| Crystal | Symmetry | System | Method | Remark | Result | lab value |
|---|---|---|---|---|---|---|
| ordered Si0.5Ge0.5 | P3m1, #156 | - | LDA | - | calculated largest energy gap near the Fermi level 0.359 eV; calculated E_gap (HOMO-LUMO) 0.359 eV | Si0.5Ge0.5 (alloy, amorphous): optical gap 1.45 eV (film, hydrogenated a-Si,Ge:H, about 50 at.% Ge, glow discharge, Tauc plot) |
| ordered Hf0.75Zr0.25O2 | P1, #1 | neutral hydrogen interstitial defect (H(i)), 36-site supercell | r²SCAN | - | calculated largest energy gap near the Fermi level 4.276 eV; calculated E_gap (HOMO-LUMO) 0.000 eV | - |
| B3NP2 | Imm2, #44 | - | HSE06@PBE | - | calculated largest energy gap near the Fermi level 1.527 eV; calculated E_gap (HOMO-LUMO) 1.527 eV | - |
| Cd3SeTe2 | P3m1, #156 | neutral vacant tellurium site (VTe) (site 2 of 4), 36-site supercell | revPBE+D3 | - | calculated largest energy gap near the Fermi level 0.731 eV; calculated E_gap (HOMO-LUMO) 0.731 eV | - |
| ordered In0.5Al1.5O3 | R3, #146 | gallium substitutional on aluminum (GaAl) (site 1 of 3), site fraction 1/12 | LDA | - | calculated largest energy gap near the Fermi level 3.206 eV; calculated E_gap (HOMO-LUMO) 3.206 eV | - |
| HfZr2TiO8 | Cmmm | - | LDA+U | - | calculated largest energy gap near the Fermi level 2.785 eV; calculated E_gap (HOMO-LUMO) 2.785 eV | - |
| BST50 | P4mm, #99 | nitrogen substitutional on oxygen (NO) (site 4 of 4), N doping level: 16.7% | LDA (VWN) | - | calculated largest energy gap near the Fermi level 0.853 eV; calculated E_gap (HOMO-LUMO) 0.000 eV | Ba0.5Sr0.5TiO3 (alloy, Pm-3m): optical gap 3.2 eV (film, spin-coated at 8000 rpm on Si, annealed at 850 C, Tauc plot from reflectance) |
| ordered Al1.5Ga0.5O3 | Cm, #8 | neutral vacant oxygen site (VO) (site 2 of 6), 40-site supercell | PBE0@PBE | - | calculated largest energy gap near the Fermi level 4.803 eV; calculated E_gap (HOMO-LUMO) 4.803 eV | Al1.5Ga0.5O3 (alloy, R-3c): band gap 7.88 eV (film, XPS energy-loss onset) |
| CaCl2-type germanium dioxide | - | -1% biaxial strain in the (100) plane | GGA-PBEsol | - | calculated largest energy gap near the Fermi level 1.672 eV; calculated E_gap (HOMO-LUMO) 1.672 eV | unstrained GeO2 (rutile, P42/mnm): band gap 4.6 eV |
| InAl2Sb3 | P1 | Mg substituting for Al (site 2 of 4), 1 in 8 | PW91 | - | calculated largest energy gap near the Fermi level 0.683 eV; calculated E_gap (HOMO-LUMO) 0.000 eV | - |
| Cd3Ga2SnO8 | Cm, #8 | nitrogen substitutional on oxygen (NO) (site 4 of 8), N doping level: 6.25% | LAK | doubtful: the cell isn't fully relaxed | calculated largest energy gap near the Fermi level 0.536 eV; calculated E_gap (HOMO-LUMO) 0.536 eV | - |
| phosphorus | - | substitutional germanium atom (GeP) in a sheet, site fraction 1/32 | HSE06 | doubtful | calculated largest energy gap near the Fermi level 1.294 eV | - |
| willemite-II silicon nitride | - | - | LDA | - | calculated largest energy gap near the Fermi level 3.918 eV; calculated E_gap (HOMO-LUMO) 3.918 eV | Si3N4 (amorphous): band gap 5.0 eV (approximate value) |
| ordered Mg0.5Zn0.5O | R-3m, #166 | biaxial ε∥ = -1.6% in (0001) ∥ {111}_cubic | mBJ | - | calculated largest energy gap near the Fermi level 4.439 eV; calculated E_gap (HOMO-LUMO) 4.439 eV | Mg0.5Zn0.5O (alloy): band gap 4.5 eV (film) |
| GaB5As6 | Pmm2, #25 | neutral boron-on-arsenic antisite defect (BAs) (site 3 of 4), 24-site supercell | GFN1-xTB (tight binding) | - | calculated largest energy gap near the Fermi level 0.286 eV; calculated E_gap (HOMO-LUMO) 0.000 eV | - |
| ordered Ge0.5Si0.5O2 | C222_1, #20 | - | r²SCAN | - | calculated largest energy gap near the Fermi level 5.115 eV; calculated E_gap (HOMO-LUMO) 5.115 eV | - |